Calculated properties

Within mBJ, Al5 In1 N6 (P-3m1) is found to have a calculated band gap E$_{g}$ of 4.40 eV.
Within DFT (PBEsol), L12 PdAu$_{3}$ (+1.5% [001] uniaxial strain) is found to have a strain energy per atom of 0.719 meV per atom and a σ$_{uniaxial}$ (tensile > 0) of 0.854 GPa.
N2 Ta1 Ti1 (P4/mmm) ((001) biaxial strain, ε = +1.6%) was studied in DFT-LDA (remark: doubtful), where its strain energy per atom equals 12.74 meV per atom.
Rb2PtI6 (Fm-3m) (-3% biaxial strain in the (001) plane) was studied in r2SCAN meta-GGA, where its calculated density equals 5.252 g/cm^3, its ⟨d$_{NN}$⟩ equals 2.959 Å, its minimum first-shell coordination distance d$_{min}$ of Rb equals 3.908 Å, its first-shell Rb bond distance (max.) equals 4.023 Å and its strain perpendicular to the (001) plane equals 2.943 %.
Within Tersoff (force field), C1 Si7 (Pm) (ε = -4.5% along [100], all other strain components zero) is found to have a strain energy per atom of 26.58 meV per atom and a σ$_{uniaxial}$ (tensile > 0) of -11.43 GPa.
Within PET-OMat-S (machine-learned potential), Mn2 S1 Te1 (P3m1) (remark: not the ground state) is found to have a volume of 26.6 Å^3/atom.
rutile TiO2 (P42/mnm) was studied in r2SCAN meta-GGA, where its lowest zone-center optical phonon frequency (negative if imaginary) equals 77.78 cm-1.
Within DFT (PBE), Mo1 N2 V1 (P4/mmm) is found to have a volume of 9.6 Å^3/atom.
K1 Mn1 P1 (P4/nmm) was studied in DFT-LDA (remark: not the ground state), where its DOS within ~0.2 eV of E$_{F}$ equals 0.815 states/eV per atom, its spin polarization near E$_{F}$ equals -47.87 % and its maximum spin magnetic moment on a single atom equals 1.609 μB. Experiment gives K1 Mn1 P1 (P4/nmm) an ordered moment of 3.96 μB (powder, for Mn, 12 K, neutron diffraction).
K1 La1 O6 Ti2 (Amm2) was studied in SevenNet-l3i5+D3(BJ) (machine-learned potential), where its lowest zone-center optical phonon frequency (negative if imaginary) equals 48.36 cm-1.
Within GW (G0W0@PBE), w-boron nitride (P6$_{3}$mc) is found to have a calculated smallest direct gap of 10.11 eV. When BN (hexagonal (h-BN), P63/mmc) is measured, the smallest direct gap is 6.4 eV (film, 300 K, photocurrent spectroscopy).
hexagonal close-packed lanthanum was studied in r2SCAN meta-GGA, where its calculated density equals 6.083 g/cm^3, its ⟨d$_{NN}$⟩ equals 3.726 Å, its lattice constant a equals 3.817 Å, its c equals 6.009 Å and its average nearest-neighbor distance at the 12-coordinate La site equals 3.772 Å. Experimentally, La (α-La type, P63/mmc) has a density of 6.15 g/cm³ (298 K).